DFT results

## Ge3S2Se2Te2 (P3m1)
r2SCAN+D3(BJ) results
average volume per atom: 23.1 Å³/atom

## niobium monoxide (NbO) (#221), -0.75% axial strain in the [111] direction
PET-OMAD-S (machine-learned potential) results
average volume per atom: 12.3 Å³/atom
expt.: unstrained NbO (Pm-3m): volume 12.44 Å³/atom (diffraction)

## Ni$_{5}$Cu$_{3}$In$_{4}$ (#156)
r²SCAN results
average volume per atom: 13.9 Å³/atom

## copper aluminum disulfide (CuAlS$_{2}$) (#160)
HSE06 results
average volume per atom: 16.6 Å³/atom
expt.: CuAlS2 (I-42d): volume 18.57 Å³/atom (diffraction)

## CdBi$_{2}$S$_{4}$ (#166), -1.5% axial strain in the [1-100] direction
MACE-MPA-0+D3(BJ) (machine-learned potential) results
average volume per atom: 24.0 Å³/atom

## La$_{4}$PdPt$_{3}$Si$_{4}$ (#1), ordered, space group P1
r²SCAN results
average volume per atom: 22.3 Å³/atom

## FeCo$_{2}$Rh (#139)
HSE06 results
remark: doubtful
average volume per atom: 12.8 Å³/atom

## Cr$_{3}$Pt$_{2}$Pd$_{5}$ (#123)
PBEsol results
average volume per atom: 13.6 Å³/atom

## TiMnIrRu (#129)
PET-OMat-S (machine-learned potential) results
average volume per atom: 14.4 Å³/atom

## C$_{26}$H$_{26}$S$_{2}$ (#2), external pressure of 3 GPa
r2SCAN+D3(BJ) results
average volume per atom: 7.8 Å³/atom
expt.: C26H26S2 (P-1) at ambient pressure: volume 9.44 Å³/atom (120 K, diffraction)

## PdGa$_{2}$F$_{8}$ (#12), external pressure of 1 GPa
r2SCAN+rVV10 results
average volume per atom: 11.3 Å³/atom

## BaCo6As2 (P4/mmm)
PBEsol results
average volume per atom: 14.8 Å³/atom

## MoReIrGe (#216)
r²SCAN results
average volume per atom: 14.8 Å³/atom

## Al$_{2}$Si$_{4}$Se$_{11}$ (#2)
HSE06+D3 results
average volume per atom: 28.1 Å³/atom

## KReBr6 (R-3), -3% biaxial strain in the (0001) plane
r²SCAN results
average volume per atom: 32.3 Å³/atom

## AgAuNiSn (#156)
HISS+SOC results
average volume per atom: 17.4 Å³/atom